First-principles data

Crystal, Space group, Method, Formation energy [eV per atom], experimental value
Be₇O₄N₂, "P6₃/mmc, No. 194", r2SCAN+rVV10, -2.3, -
Sc2WN4, Cmcm, DFT-r2SCAN, -1.4, -
GeV₂Se₅, "P2₁/m, No. 11", r2SCAN+rVV10, -0.7, -
Mg5B2, I4/mcm, DFT-r2SCAN, 0.2, -
CuMnSiO₄, "Pnma, No. 62", r2SCAN+U, -2.1, -
Ba₂Mg₃O₅, "Cmcm, No. 63", DFT-r2SCAN, -2.8, -
MnCo2As2, I4/mmm, r2SCAN+rVV10, -0.2, -
Bi2VO4, P21/c, r2SCAN+U+rVV10, -1.5, -
CdZnTe2, P-4m2, DFT-r2SCAN, -0.6, -
Li₅NbO₄, "P2₁/m, No. 11", DFT-r2SCAN, -2.2, -
ScGaHfO₅, "P1̄, No. 2", r2SCAN+rVV10, -3.3, -
Ba2Y2S5, Pmc21, DFT-r2SCAN, -2.4, -
Sr3Lu(BO3)3, R-3, DFT-HSE06, -3.0, -
AlVO₃, "C2/c, No. 15", r2SCAN+U, -2.9, -
Ag₂CuPO₄, "P2₁/c, No. 14", r2SCAN+rVV10, -1.3, -
Sn₂IrO₆, "Pmn2₁, No. 31", r2SCAN+rVV10, -1.6, -
LiSbF₆ (lithium hexafluoroantimonate), "R3̄, No. 148", r2SCAN+rVV10, -2.8, -
Ca₃LaMnBi₅, "R3̄m, No. 166", DFT-r2SCAN, -0.8, -
TlGeSe3, P1, DFT-r2SCAN, -0.4, -
Ba2NiRuTe6, P21, DFT-r2SCAN, -1.0, -
Ti2W8Fe5, P42/mnm, DFT-r2SCAN, 0.1, -
Zn₃Bi, "R3̄m, No. 166", r2SCAN+rVV10, 0.1, -
NiSi₂Sb, "P3m1, No. 156", r2SCAN+rVV10, -0.2, -
C15 ScIr2, Fd-3m, DFT-r2SCAN, -0.8, formation enthalpy -199 kJ/mol (by direct synthesis calorimetry)
As₂Te₃ (arsenic telluride), "P6₃, No. 173", r2SCAN+D4, 0.1, "As2Te3 (monoclinic, C2/m): formation enthalpy -37.7 kJ/mol, or -0.0781 eV/atom (298.15 K)"
Ba₃P₂F₄, "P2/c, No. 13", DFT-r2SCAN, -3.1, -
LiYZrON₂, "P3m1, No. 156", r2SCAN+rVV10, -2.2, -
K₂Mg₂TeO₆, "C2/m, No. 12", DFT-r2SCAN, -2.1, -
Cr₂SnO₅, "C2/c, No. 15", r2SCAN+U+rVV10, -2.2, -
Hf₄Nb₂Mn₇, "R3̄m, No. 166", DFT-r2SCAN, -0.1, -
Ag₂TaXeF₁₁, "C2/c, No. 15", DFT-r2SCAN, -2.0, -
Ag2HfGeO5, Pna21, r2SCAN+rVV10, -1.9, -